Crystal, Symmetry, Case, measured, Theory, Computed smallest direct gap [eV]
WSSe, -, "sheet, +4% uniaxial strain along a shortest lattice vector", -, HSE06@PBE, 1.909
rhombohedral O4Y2Zn, R3m, -, -, HSE06, 3.841
hexagonal As2Mg4S, P-6m2, -, -, HSE06+D3(BJ)-ATM, 1.391
tetragonal lutetium tantalate, P-4m2, -, -, HSE06@PBE, 4.965
cubic ruthenium diselenide, Pa-3, pressurized to 6 GPa, -, HSEsol, 1.376
hexagonal yttrium orthoaluminate, P6_3/mmc, +4.5% equibiaxial strain in (11-20), -, GW (G0W0@PBE), 5.355
trigonal BrISr, P3m1, -, BrISr (Pnma): optical gap = 5.7 eV (78 K), LAK, 4.705
orthorhombic Hf2LaNaO6, Amm2, pressurized to 4 GPa, -, HSE06@PBE, 5.851